When PbSi4CGe4 in #160 is calculated with revTPSS, the mean density of states in a window of roughly ±0.2 eV centred on EF is 0.234 states/eV per atom.

Experiment gives unstrained SiC (cubic, F-43m) a smallest direct gap of 6.0 eV (300 K). We ran HSE06@PBE on 8H-SiC in P63mc (-0.5% uniaxial strain along [1-100]) and found that its theoretical smallest direct gap is 3.878 eV.

We ran DFT (LDA) on Hg2SeTe in P-4m2 (on the lattice of Cd2SeTe) (remark: without LO-TO splitting) and found that its top zone-centre optical mode is 164 cm-1.

When La2VMoN4 in P-6m2 is calculated with PET-MAD-S 1.6 (machine-learned potential), the single-crystal elastic constant C44 is 96.43 GPa, the νH is 0.266, the polycrystalline longitudinal elastic wave velocity vl is 6.487 km/s, the speed of sound (shear waves, polycrystal) is 3.663 km/s and the θD from the mean sound velocity is 523.2 K.

When a two-dimensional (2D) nanosheet of HfTaSe4 (+2% in-plane uniaxial strain perpendicular to the shortest lattice vector) is calculated with DFT-PBE, the theoretical bandgap energy is 0.00 eV.

We ran GFN1-xTB (tight binding) on B2NP in #8 ((001) in-plane biaxial strain of +1.5%, no out-of-plane cell relaxation) and found that its average electron effective mass is 0.71 m₀.

When Ga2AlBN4 in #156 (P = 2 GPa) is calculated with HSE06@PBE, the theoretical bandgap energy is 4.48 eV.

As measured, unstrained GaN (F-43m) has a highest zone-centre phonon of 552 cm⁻¹. We ran Stillinger-Weber (force field) on zinc-blende GaN (+1.5% strain along the [111] axis, no transverse cell relaxation) (remark: without LO-TO splitting) and found that its top zone-centre optical mode is 856 cm-1.

We ran r2SCAN+D3(BJ) on NbW2MoSe8 in #25 (+1.5% (010) biaxial strain) and found that its volume per atom is 21.3 Å³/atom.

When HfTiSSe3 in P3m1 (-0.75% uniaxial strain along [11-20]) is calculated with PBE+D3(BJ), the mean density of states in a window of roughly ±0.2 eV centred on EF is 0.162 states/eV per atom, the strain-induced change in total energy is 0.541 meV per atom and the applied uniaxial stress (σ > 0 for tension) is -0.904 GPa.

We ran DFT-PBEsol on Pt2AuAg in #10 (sheared by +3.6% between the [010] and [001] axes) and found that its theoretical bandgap energy is 0.00 eV.

When ScBN2 in #123 (P = 6 GPa) is calculated with SevenNet-0 (machine-learned potential), the volume per atom is 9.4 Å³/atom.

In the lab, In2Ge2O7 (C2/m) at ambient pressure shows a volume of 12.73 Å³/atom (300 K, diffraction). When thortveitite-type In2Ge2O7 (P = 1.5 GPa) is calculated with DFT-PBEsol, the volume per atom is 12.9 Å³/atom.

We ran PBE+rVV10L on YFeNi4Se8 in #216 and found that its mean density of states in a window of roughly ±0.4 eV centred on EF is 0.636 states/eV per atom, its electron spin polarization in an energy window around EF is 29.44 % and its max. atomic spin moment ms is 2.932 Bohr magnetons.

When PtNiSi2 in #31 (+1.6% (100) biaxial strain) is calculated with MACE-MPA-0 (machine-learned potential), the strain-induced change in total energy is 3.835 meV per atom and the average in-plane normal stress (+ tensile, − compressive) is 2.767 GPa.

When a two-dimensional (2D) nanosheet of HfSe2 (ε_biax = +4% in plane) is calculated with DFT-PBE, the strain-induced change in total energy is 33.05 meV per atom and the avg. in-plane σ2D (tension > 0) is 2.893 N/m.

We ran DFT (LDA) on tetradymite-type Sb2SeTe2 in #166 ([11-20] axis strained uniaxially by -1.5%) and found that its lowest q = 0 optical phonon frequency ν_opt (minus sign if imaginary) is 50.57 cm-1.

When ordered KCd0.5Zn0.5Bi in #187 is calculated with DFT-PBEsol (remark: without LO-TO splitting), the top zone-centre optical mode is 162 cm-1.

When ordered Sn0.5Si0.5C in #160 is calculated with PET-OMAD-S (machine-learned potential), the lowest q = 0 optical phonon frequency ν_opt (minus sign if imaginary) is 163.8 cm-1.

We ran DFT-PBE on ordered BaZr0.5Hf0.5O3 in #123 and found that its theoretical bandgap energy is 3.27 eV.

We ran DFT-HSE06 on ScGa2Y3N6 in #8 and found that its theoretical bandgap energy is 2.85 eV.

We ran PET-OMat-S (machine-learned potential) on ScSbSeTe2 in Cm and found that its G_Hill is 13.23 GPa, its Hill-averaged Young's modulus is 32.81 GPa, its νH is 0.240, its polycrystalline longitudinal elastic wave velocity vl is 2.660 km/s, its speed of sound (shear waves, polycrystal) is 1.556 km/s and its θD from the mean sound velocity is 164.5 K.

We ran DFT-PBE on ε-In2S3 and found that its lowest q = 0 optical phonon frequency ν_opt (minus sign if imaginary) is 58.88 cm-1.

When CsSrBr3 in #1 is calculated with DFT-PBE, the maximum first-shell bond length around strontium is 3.017 Å.

When Pt4B3 in #15 (lattice parameters set to Ni4B3 values) is calculated with DFT-r2SCAN, the mean density of states in a window of roughly ±0.4 eV centred on EF is 0.204 states/eV per atom.

When Sn2Ge2SeTe3 in Pm is calculated with rev-vdW-DF2, the theoretical smallest direct gap is 0.408 eV.

We ran DFT-r2SCAN on AgScO2 in #141 and found that its average electron effective mass is 0.38 m₀.

We ran optB88-vdW on ordered Ga1.5Al0.5O3 in #8 (P = 4 GPa) and found that its average electron effective mass is 0.27 m₀.

When WV2MoO10 in P-4 (-1% uniaxial strain along [100]) is calculated with DFT-PBEsol, the theoretical bandgap energy is 0.00 eV.

When unstrained CsO (Immm) is measured, the volume is 26.11 Å³/atom (diffraction). When CsO in #71 (-1% (100) biaxial strain) is calculated with DFT-PBEsol, the volume per atom is 25.1 Å³/atom.

We ran LAK on ThPt2Si2 in #139 (-3.6% (100) biaxial strain) and found that its mean density of states in a window of roughly ±0.2 eV centred on EF is 0.409 states/eV per atom.

We ran DFT-PBE on Al6PAs5 in Pm (-4.5% biaxial strain in the (001) plane, other dimensions held) and found that its theoretical smallest direct gap is 1.082 eV.